[PBEsol+D3] Sr3BaS4 [No. 123]: volume = 28 Å³ per atom
[rev-vdW-DF2] Cd6Se2Te3S [No. 5]: formation energy = -0.5 eV per atom
[r2SCAN meta-GGA] Cs2Au2TiS4 [No. 21]: hole mass (harmonic mean over directions) = 0.661 m_e, highest zone-centre vibration of the computed cell = 401.0 cm⁻¹
[MS2] TiAlCo2 [No. 123]: density of states within about 0.4 eV of the Fermi level = 0.330 states/eV per atom, spin polarisation near the Fermi level = 85.90 %, largest spin moment on one atom = 0.849 μB; vs lab value: TiAlCo2 (Fm-3m): ordered moment 0.35 μB (for Co)
[r2SCAN meta-GGA] Ru2Al3 [No. 139], uniaxially strained by +2% along [100]: calculated band gap = 0.0 eV
[DFT-LDA] ZrNiSi2 [P4mm]: density of states within about 0.4 eV of the Fermi level = 0.347 states/eV per atom
[r2SCAN+rVV10] RhNi2Al3 [No. 164]: resistivity times mean free path, ρλ (along c) = 7.551 10⁻¹⁶ Ω m²
[r2SCAN meta-GGA] wurtzite-derived Mg2PN3, +1% (100) biaxial strain: volume = 11 Å³ per atom; vs lab value: unstrained Mg2PN3 (Cmc21): volume 10.87 Å³/atom (diffraction)